First-principles data

Formula  Symmetry  Theory  Result  observed
tetragonal TiCoBe2Ge  I4/mmm  r²SCAN  mass density 5.71 g/cc; ΔE vs. competing phases 67 meV per atom; crystal binding energy relative to isolated atoms 4.52 eV per atom; DOS at the Fermi level 0.25 per eV per atom  -
fluorite-type PtSn2  Fm-3m  PBE  mass density 10.21 g/cc; ΔE vs. competing phases -21 meV per atom; crystal binding energy relative to isolated atoms 4.40 eV per atom; DOS at the Fermi level 0.35 per eV per atom  -
cubic BaO  F-43m  r²SCAN  magnetization M 0.00 Bohr magnetons per atom  -
Ni2Hf3Ta2O13  C2/m  PBE  magnetization M 0.00 Bohr magnetons per atom  -
monoclinic LiNiO2  C2/m  r2SCAN+U  mass density 4.84 g/cc; ΔE vs. competing phases 13 meV per atom  LiNiO2 (layered, R-3m): density 4.8 g/cm³ (theoretical (crystallographic) density)
monoclinic LiAuI4  P21/c  PBE  cell volume per atom 36.8 Å3/atom  volume 33.09 Å³/atom (diffraction)
Sc4Ru7SiAs5  Amm2  r²SCAN  cell volume per atom 15.5 Å3/atom  -
cubic PtSbTe  P213  PBE  magnetization M 0.00 Bohr magnetons per atom  -
hexagonal MgCu2Be3  P6/mmm  r²SCAN  E_form -0.07 eV per atom  -
Na2TeI6  P-31m  HSE06 with spin-orbit coupling  HSE06 direct–fundamental gap difference including SOC 0.00 eV; decrease in the HSE06 bandgap on including SOC 0.54 eV  -
trigonal Lu2O2S  P-3m1  r²SCAN  mass density 8.87 g/cc; ΔE vs. competing phases -96 meV per atom; crystal binding energy relative to isolated atoms 6.87 eV per atom  density 8.9 g/cm³
rhombohedral Sc3Te4  R3m  r2SCAN+rVV10  mass density 5.33 g/cc; crystal binding energy relative to isolated atoms 4.61 eV per atom; DOS at the Fermi level 0.344 per eV per atom  -
hexagonal CsTlV2F6  P-6m2  r2SCAN+U  cell volume per atom 17.4 Å3/atom  -
AcBe2F7  R-3  r2SCAN+rVV10  mass density 5.46 g/cc; ΔE vs. competing phases 77 meV per atom; crystal binding energy relative to isolated atoms 5.67 eV per atom  -
Y3AlO6  Cmc21  PBE  mass density 4.87 g/cc; crystal binding energy relative to isolated atoms 6.90 eV per atom  -
tetragonal LaIrAs  I41md  r²SCAN  E_form -1.17 eV per atom  -
cubic LiVRh2  Fm-3m  r²SCAN  E_form -0.45 eV per atom  -
rhombohedral Tl2BaHgF6  R-3  r2SCANh  E_form -2.46 eV per atom  -
Nb5GaSn2  I4/mcm  PBE  E_form -0.24 eV per atom  -
cubic VOsIrZn  F-43m  PBE  E_form -0.24 eV per atom  -
cubic TaCoOsBe  F-43m  r²SCAN  E_form -0.23 eV per atom  -
orthorhombic SrZrTe3  Pnma  r2SCAN+rVV10  mass density 5.84 g/cc; ΔE vs. competing phases 57 meV per atom; crystal binding energy relative to isolated atoms 4.48 eV per atom; DOS at the Fermi level 0.045 per eV per atom  -
rhombohedral Ba5Sb2O9Cl2  R-3m  HSE06  calculated band gap 2.99 eV  -
BiFeO3  Pmc21  r2SCAN+U  modulus of elasticity in shear 52.1 GPa; tensile modulus 134 GPa  -